Sr4SeS3 (Pm-3m) by r2SCAN → density ρ 3.831 g cm⁻³, average nearest-neighbour interatomic distance 3.054 angstrom, unit-cell parameter a 6.108 angstrom, average distance from S to its 6 nearest neighbors 3.054 angstrom, average distance from Se to its 6 nearest neighbors 3.054 angstrom
hexagonal ScIr3B2 (P6/mmm) by LAK → electronic density of states near the Fermi level (within about 0.4 eV) 0.368 states/eV per atom
α-Sn (Fd-3m) by WC → electronic density of states near the Fermi level (within about 0.2 eV) 0.081 states/eV per atom
NaTiPoTe (R-3m) by r²SCAN+SOC → electronic density of states near the Fermi level (within about 0.2 eV) 0.492 states/eV per atom, largest atomic spin magnetic moment 0.977 Bohr magnetons, largest single-atom μ_orb (magnitude) 0.041 Bohr magnetons
HfSi2 (P6422) by PBEsol+SOC → electronic density of states near the Fermi level (within about 0.2 eV) 0.369 states/eV per atom
hexagonal VS (vanadium monosulfide) (P-6m2) by r2SCAN → V/N 13.2 Å^3/atom; vs experiment: VS (P63/mmc): volume = 14.21 Å³/atom (diffraction)
InB5P3Sb3 (P3m1) by r2SCAN → E_f 0.07 eV/atom
orthorhombic Fr3CsPt2H4 (Amm2) by r2SCAN → average distance from Cs to its 5 nearest neighbors 3.199 angstrom
monoclinic ordered CaTiSn0.5Si0.5O5 (C2) by HSE06 → average distance from Si to its 4 nearest neighbors 1.644 angstrom, average distance from Sn to its 4 nearest neighbors 1.916 angstrom
WZ indium phosphide, -1.6% biaxial strain parallel to (11-20) by PBEsol → strain energy 5.322 meV atom⁻¹, half-trace of the in-plane stress tensor (compression negative) -2.002 GPa
monoclinic LiGaSTe (Cc) by HSE06 (remark: doubtful) → electron band mass 0.30 mₑ
cubic Ca6HfO8 (Fm-3m) by PBEsol → V/N 14.2 Å^3/atom
tetragonal Au2AgIn2Sn (P-4m2), -2.25% (001) biaxial strain, out-of-plane dimension fixed by WC → electronic density of states near the Fermi level (within about 0.2 eV) 0.330 states/eV per atom
rhombohedral ordered Ga0.5Al0.5P0.75Sb0.25 (R3m), +6.75% shear deformation between [0001] and [1-100] by PBEsol (remark: doubtful: differences from other cells or methods may come from unequal k-meshes, smearings or other settings) → wavenumber of the lowest-lying optical phonon at the Brillouin zone centre (negative if imaginary) 43.90 cm⁻¹
tetragonal AuLiCuPSe4 (I-4), +1.5% strain along the [001] axis, no transverse cell relaxation by HSE06 → wavenumber of the lowest-lying optical phonon at the Brillouin zone centre (negative if imaginary) 10.59 cm⁻¹
orthorhombic ordered Sr0.25Ca0.75Te0.25S0.75 (Amm2) by r²SCAN+D3(BJ)-ATM → E_f -2.34 eV/atom
orthorhombic SeO2 (selenium dioxide) (Pmc21) by rVV10 → wavenumber of the lowest-lying optical phonon at the Brillouin zone centre (negative if imaginary) 28.63 cm⁻¹
monoclinic Ag2CO3 (silver carbonate) (P21/m) by CAM-B3LYP (remark: doubtful: it relaxed to a cell whose proportions differ from the given one's by over 8%) → V/N 14.0 Å^3/atom; vs experiment: volume = 12.57 Å³/atom (diffraction)
rhombohedral ordered Cd0.2Zn0.8Se0.8Te0.2 (R3m), external pressure of 2 GPa by HSE06 → computed E_gap 0.72 eV
trigonal Ba2Au (P-3m1), +3% shear deformation between [11-20] and [0001] by HSE06 → wavenumber of the lowest-lying optical phonon at the Brillouin zone centre (negative if imaginary) 56.19 cm⁻¹
rhombohedral KN3 (potassium azide) (R-3m) by DD-PBE0 → computed direct band gap 8.054 eV
tetragonal HfIr2Ga (I4/mmm), -0.8% biaxial strain parallel to (001) by PBEsol → wavenumber of the lowest-lying optical phonon at the Brillouin zone centre (negative if imaginary) 123.3 cm⁻¹
monoclinic TaNb2N (C2/m) by r2SCAN → wavenumber of the lowest-lying optical phonon at the Brillouin zone centre (negative if imaginary) 130.2 cm⁻¹
HfTa2Al4 (I4/mmm) by MS-B86bl (remark: doubtful: the average over energy may be far from the value at the Fermi level itself, and can even change the other way) → electronic density of states near the Fermi level (within about 0.2 eV) 0.330 states/eV per atom